{"formula": "SnPt₂AgSr", "sg": "I4̄m2, no. 119", "xc": "GGA-PBEsol", "volume per atom [Å3/atom]": 22}
{"formula": "GaAsO₄ (gallium arsenate)", "sg": "I4₁/amd, no. 141", "measured": "GaAsO4 (P3121): volume = 13.63 Å³/atom (293 K, diffraction)", "xc": "r²SCAN", "volume per atom [Å3/atom]": 10}